formula & symmetry & case & functional & remark & result & experiment \\
\hline
cubic Cs$_2$SnI$_6$ (cesium hexaiodostannate(IV)) & #225 & - & PBEsol+D3(BJ) & - & calculated band gap 0.00 eV & - \\
Sn3SSeTe & P3m1, trigonal & - & LDA & - & mean atomic volume 26.6 Å^3/atom & - \\
hexagonal SiGe$_3$ & #186 & - & PBE & - & ΔE$_f$ 0.03 eV per atom & - \\
MgGeN2 & P3m1 & +2% biaxial strain in the (0001) plane & RPBE & without LO-TO splitting & highest phonon wavenumber at q = 0 (without LO–TO splitting) 747 cm⁻¹ & - \\
Zr2N2O & I4/mmm & - & PBE & - & static ε$_r$ 15.7 & - \\
hexagonal TiGe & #194 & - & PBE & - & mean atomic volume 21.7 Å^3/atom & - \\
rhombohedral Tl$_3$AsSe$_3$ (thallium arsenic selenide) & #160 & (10$\bar{1}$0) in-plane biaxial strain of -2% & HSE06@PBE & - & calculated band gap 1.30 eV & unstrained Tl3AsSe3 (R3m): band gap 1.3 eV \\
Hf5Al2C3 & R-3m & +1% biaxial strain in the (0001) plane & PET-OMAD-S (machine-learned potential) & - & energy difference ΔE with respect to the unstrained lattice 2.909 meV atom⁻¹; direction-averaged in-plane stress σ$_{ip}$ (positive for tension) 2.990 GPa & - \\
cubic HfTiIr$_4$ & #216 & - & PBE & doubtful: it includes the strain energy of another functional's geometry & ΔE$_f$ -0.52 eV per atom & - \\
Sc4C2Ge & R3m & - & LDA & - & electronic density of states near the Fermi level (within about 0.2 eV) 0.790 states/eV per atom & - \\
rhombohedral Co$_2$PCl & #160 & at 1 GPa & LDA & doubtful: it relaxed to a cell whose proportions differ from the given one's by over 8% & mean atomic volume 14.7 Å^3/atom & - \\
orthorhombic Ru$_5$NiGe$_3$Si$_3$ & #44 & +0.8% [010] uniaxial strain & r²SCAN & - & calculated band gap 0.00 eV & - \\
Zr$_2$AlC MAX phase & - & - & r²SCAN & - & mean atomic volume 17.4 Å^3/atom & - \\
monoclinic Zn$_{10}$SSe$_8$Te & #8 & (001) in-plane biaxial strain of -1% & PBEsol & - & length of lattice vector a 28.17 Å; b-axis lattice constant 3.965 Å; cell length c 8.068 Å; mass density 5.378 g/cc; avg. NN distance r$_{NN}$ 2.416 Å; minimum first-shell coordination distance d$_{min}$ of Te 2.553 Å & - \\
HfV3O8 & C2/m & on the lattice of HfNb3O8 & PBEsol & - & net magnetic moment μ 0.25 μB per atom & - \\
trigonal ZrNb$_2$MoN$_4$ & #156 & - & r²SCAN & - & ΔE$_f$ -1.08 eV per atom & - \\
orthorhombic BaCuF$_4$ & #36 & - & r²SCAN & doubtful: this method may have relaxed the cell to another structure than the given one & mean atomic volume 14.1 Å^3/atom & volume 14.46 Å³/atom (diffraction) \\
orthorhombic Ba$_4$MgZnAs$_4$ & #23 & - & PBE+D3(BJ) & - & calculated minimum direct band gap 0.725 eV & - \\
orthorhombic Ti$_2$TaMoSi$_4$ & #25 & - & PBE & - & electronic density of states near the Fermi level (within about 0.2 eV) 0.438 states/eV per atom & - \\
VS2 & - & sheet & PBE & - & spin polarization P close to the Fermi level -0.81 %; maximum local spin moment 0.406 μ_B & - \\
orthorhombic Pd$_2$Si (dipalladium silicide) & #58 & at 10 GPa & r2SCAN+rVV10 & - & electronic density of states near the Fermi level (within about 0.4 eV) 0.400 states/eV per atom & - \\
tetragonal ScTaMnCo & #99 & - & PBE & - & length of lattice vector a 3.092 Å; cell length c 6.215 Å; mass density 9.495 g/cc; avg. NN distance r$_{NN}$ 2.639 Å & - \\
CsKTeCl6 & F-43m & +1% uniaxial strain along [110] & PBE & - & mass density 2.876 g/cc; avg. NN distance r$_{NN}$ 2.820 Å; minimum first-shell coordination distance d$_{min}$ of Cl 2.561 Å; maximum first-shell bond length around chlorine 2.563 Å; avg. transverse strain ε$_T$ -0.281 % & - \\
Co2NiSi6 & I4/mmm & - & PET-OMat-S (machine-learned potential) & - & lowest optical phonon frequency at Γ (imaginary shown as negative) 134.0 cm⁻¹ & - \\
Gd2Fe15Al2 & R-3m & - & PBE+U & - & maximum local spin moment 7.070 μ_B & - \\
tetragonal YTaCu$_2$Si$_4$ & #99 & - & PBEsol & - & mean atomic volume 15.5 Å^3/atom & - \\
tetragonal MgZn$_3$O$_4$ & #115 & uniaxial [110] strain of +4.5%, laterally clamped & r2SCAN+rVV10 & - & energy difference ΔE with respect to the unstrained lattice 12.66 meV atom⁻¹; stress along the uniaxial loading direction (positive for tension) 7.619 GPa & - \\
tetragonal Cd$_2$HfZrO$_6$ & #123 & at 10 GPa & PBEsol & - & mean atomic volume 12.8 Å^3/atom & - \\
cubic caesium antimonide & - & at 0.5 GPa & PBEsol & - & direction-averaged hole mass m$_h$ (harmonic mean) 0.612 m0 & - \\
rhombohedral Zn$_6$PAs$_3$ & #166 & - & r²SCAN & - & total DOS at the Fermi energy 0.136 states/eV per atom & - \\
trigonal InBP$_2$ & #156 & - & PBE+D3(BJ) & - & mean atomic volume 15.8 Å^3/atom & - \\
tetragonal PdSe (palladium monoselenide) & #84 & uniaxial [100] strain of +2%, laterally clamped & PBE & - & electronic density of states near the Fermi level (within about 0.4 eV) 0.228 states/eV per atom & - \\